Q: What does r2SCAN+rVV10 give for Nb2O5 in P21/m?
A: The volume is 12 Å³ per atom.
In the lab, Nb2O5 (C2/c) shows a volume of 11.91 Å³/atom (diffraction).